First-principles data

Task: estimate the r²SCAN result for pentlandite nonacobalt octasulfide.
Answer: atomic volume 13.5 A^3/atom
Measurements on Co9S8 (Fm-3m) find a volume of 14.39 Å³/atom (diffraction).

Task: estimate the r2SCAN+U+rVV10 result for triclinic Ti5Pb9O28 in P-1.
Answer: atomic volume 12.3 A^3/atom

Task: estimate the r2SCAN+rVV10 result for monoclinic titanium oxynitrate (TiO(NO3)2) in C2/c.
Answer: atomic volume 13.3 A^3/atom

Task: estimate the r2SCAN+rVV10 result for monoclinic Al2FeZnTe6 in P2.
Answer: atomic volume 29.0 A^3/atom

Q: What does r2SCAN+rVV10 give for trigonal Sb4As2Te3 in P-3m1?
A: The atomic volume is 29.5 A^3/atom.

Task: estimate the r2SCAN+rVV10 result for Sn5Te4 in P3m1.
Answer: atomic volume 32.1 A^3/atom

Task: estimate the GGA-PBEsol result for monoclinic RuNi3Sb3 in P21.
Answer: atomic volume 16.1 A^3/atom

Q: What does r2SCAN+U give for monoclinic Mn2GeO5 in C2/c?
A: The atomic volume is 11.8 A^3/atom.

Q: What does r²SCAN give for Pd2HfO5 in P2/m?
A: The atomic volume is 11.8 A^3/atom.

Task: estimate the r²SCAN result for monoclinic RhBa3Se5 in C2/m.
Answer: atomic volume 30.7 A^3/atom

Task: estimate the r²SCAN result for trigonal NiFe2Y5 in P3m1.
Answer: atomic volume 26.1 A^3/atom

Task: estimate the r²SCAN result for hexagonal Ni10LaCa in P6/mmm.
Answer: atomic volume 13.7 A^3/atom

Task: estimate the r²SCAN result for TiCr4B10 in P-6m2.
Answer: atomic volume 7.9 A^3/atom

Q: What does r2SCAN+rVV10 give for Zn2TeS in I4/mmm?
A: The atomic volume is 26.5 A^3/atom.

Q: What does r2SCAN+rVV10 give for triclinic AuCu4PO4 in P-1?
A: The atomic volume is 12.0 A^3/atom.

Q: What does HSEsol give for tetragonal HgCsF2 in P-4m2?
A: The atomic volume is 26.6 A^3/atom.